Simulation summary

Task: estimate the GGA-PBE result for TaMo3 [P4/mmm] (remark: doubtful).
Answer: density of states within about 0.2 eV of the Fermi level 0.521 states/eV per atom and mean Fermi velocity 6.624 10⁵ m/s

As measured, unstrained PbSe (Fm-3m) has a volume of 28.67 Å³/atom (298 K, diffraction).
Q: What does GGA-PBE give for clausthalite (lead(II) selenide) (-1% biaxial strain in the (111) plane)?
A: The volume is 29.7 Å³/atom.

Task: estimate the PET-OMat-S (machine-learned potential) result for Cu3Au-type PtCu3 (-1.2% uniaxial strain along [001]).
Answer: energy relative to the unstrained cell 0.545 meV/atom and uniaxial stress, positive in tension -1.127 GPa

Task: estimate the WC result for SnPbTe2 [P4/mmm] (remark: doubtful: it includes the strain energy of another functional's geometry).
Answer: energy of mixing from PbTe and SnTe in the Fm-3m structure 6.845 meV/atom